| crystal | symmetry | system | experiment | functional | volume per atom [Å³/atom] |
|---|---|---|---|---|---|
| Au3Cu3P2S8 | P1, no. 1 | - | - | GGA-PBEsol | 18.9 |
| Fe7Ru | Fm-3m, no. 225 | - | - | SevenNet-l3i5 (machine-learned potential) | 11.6 |
| Sn6P3Se4S2 | C2/m, no. 12 | - | - | BEEF-vdW | 26.0 |
| Ti2GaC | R3m, no. 160 | -2% uniaxial strain along [1-100] | - | GGA-PBEsol | 13.2 |
| ScGa3N2As2 | Cm, no. 8 | at 3 GPa | - | r²SCAN | 16.7 |
| Mg2Hg2ZnTe5 | R3m, no. 160 | - | - | r²SCAN | 33.4 |
| Zr2MnCu | Immm | +3% biaxial strain in the (001) plane | - | SG4 | 16.7 |
| MoFeIr2 | P4/mmm, no. 123 | +1.2% uniaxial strain along [001] | - | optB86b-vdW | 13.6 |
| Y4InS3 | I4/mmm, no. 139 | - | - | PET-OMat-S (machine-learned potential) | 23.5 |
| Re2Ti2S3Te5 | P3m1, no. 156 | - | - | r2SCAN+rVV10 | 23.4 |
| Hg2Zn5S7 | I-4m2, no. 119 | -3% biaxial strain in the (001) plane | - | HSE | 21.0 |
| chalcopyrite CdSiP2 | - | - | - | r²SCAN | 21.2 |
| Cd3SnZnSe5 | R3m, no. 160 | - | - | PET-OMat-S (machine-learned potential) | 23.7 |
| Sn3Mg2Se2Te3 | Immm, no. 71 | -1.5% biaxial strain in the (001) plane | - | HSE | 27.3 |
| ZrTe2 | R-3m | - | - | r2SCAN+D3(BJ) | 32.0 |
| BeZn2Se2Te | P3m1, no. 156 | +1.5% biaxial strain in the (10-10) plane | - | GGA-PBEsol | 22.7 |
| PdIn2Br4Cl2 | I4/mmm | -1.5% uniaxial strain along [001] | - | r²SCAN | 28.5 |
| Sc6AsN5 | P31m | - | - | GGA-PBEsol | 15.4 |
| SrCaB4C4 | P4/mcc, no. 124 | - | - | HSE | 11.3 |
| CBrN | P4/nmm, no. 129 | at 1 GPa | - | HSE06+D3 | 21.8 |
| C6H12N2O4 | P-1, no. 2 | at 1 GPa | C6H12N2O4 (P-1) at ambient pressure: volume = 8.17 Å³/atom (120 K, diffraction) | HSE06+D3 | 7.8 |
| Zr7TaSi8 | Cm | - | - | PET-OMAD-S (machine-learned potential) | 16.9 |
| R-phase NiTi | P-3, no. 147 | -2% biaxial strain in the (0001) plane | unstrained NiTi (P-3): volume = 13.66 Å³/atom (diffraction) | HSE | 13.2 |
| C8H16N2O8S2 | P-1, no. 2 | -0.5% uniaxial strain along [001] | unstrained C8H16N2O8S2 (P-1): volume = 9.32 Å³/atom (295 K, diffraction) | r2SCAN+D3(BJ) | 8.8 |